NaCl-type silver monoiodide was studied in revPBE+D3(BJ), where its volume equals 26.8 Å^3/atom. Experiment gives AgI (P6mm) a volume of 34.45 Å³/atom (diffraction).
Within SevenNet-l3i5 (machine-learned potential), TaMoN2 (tantalum molybdenum nitride) [P3m1] is found to have a volume of 10.5 Å^3/atom.
Within rSCAN, AlB2-type zirconium boride [P6/mmm] (-3.6% biaxial strain in the (0001) plane) is found to have a volume of 9.7 Å^3/atom. When unstrained ZrB2 (P6/mmm) is measured, the volume is 10.18 Å³/atom (diffraction).
Within rigid-ion Morse (force field), Nd2NiO4 (neodymium nickel oxide) [I4/mmm] (+2% biaxial strain in the (110) plane) is found to have a volume of 14.6 Å^3/atom. Experimentally, unstrained Nd2NiO4 (I4/mmm) has a volume of 12.96 Å³/atom (diffraction).
ordered GaSe0.75S0.25 [P3m1] was studied in PBE+D3(BJ), where its volume equals 23.7 Å^3/atom.
Within GFN1-xTB (tight binding), InGa3N3Sb [Pmm2] (+1.6% uniaxial strain along [100]) is found to have a volume of 16.0 Å^3/atom.
Pb2CaMoO6 [Fm-3m] was studied in PBE, where its volume equals 14.5 Å^3/atom.
hexagonal-diamond germanium [P63/mmc] (-2.4% biaxial strain in the (0001) plane) was studied in PBE, where its volume equals 23.2 Å^3/atom. When unstrained Ge (Fd-3m) is measured, the volume is 22.64 Å³/atom (298 K, diffraction).
Within PET-OMAD-S (machine-learned potential), Nb2Se3 (niobium selenide) [P21/m] (+1.2% uniaxial strain along [100]) is found to have a volume of 19.7 Å^3/atom. In the lab, unstrained Nb2Se3 (P21/m) shows a volume of 20.02 Å³/atom (diffraction).
TiNbGe2Si2 [F222] (+1% uniaxial strain along [010]) was studied in PBE, where its volume equals 15.6 Å^3/atom.
Within SevenNet-0 (machine-learned potential), B2 NbRu [Pm-3m] is found to have a volume of 16.2 Å^3/atom. Measurements on NbRu (Pm-3m) find a volume of 16.14 Å³/atom (diffraction).
scandium orthoaluminate [R32] was studied in PBEsol, where its volume equals 10.0 Å^3/atom. In experiments on ScAlO3 (Pnma), the volume is 9.30 Å³/atom (283 K, diffraction).
Within MACE-MPA-0 (machine-learned potential), L12 Ni3Mn [Pm-3m] is found to have a volume of 11.4 Å^3/atom. As measured, it has a volume of 11.60 Å³/atom (diffraction).
Pt2Pd2GeSi3 [Pm] (at 5 GPa) was studied in r2SCAN, where its volume equals 14.9 Å^3/atom.
PtNi3Si4 (platinum nickel silicide) [Pm] (+2.4% biaxial strain in the (010) plane) was studied in PBE, where its volume equals 13.3 Å^3/atom.
rock salt caesium chloride [Fm-3m] was studied in PET-MAD-S 1.6 (machine-learned potential), where its volume equals 42.7 Å^3/atom. Experimentally, it has a volume of 43.24 Å³/atom (diffraction).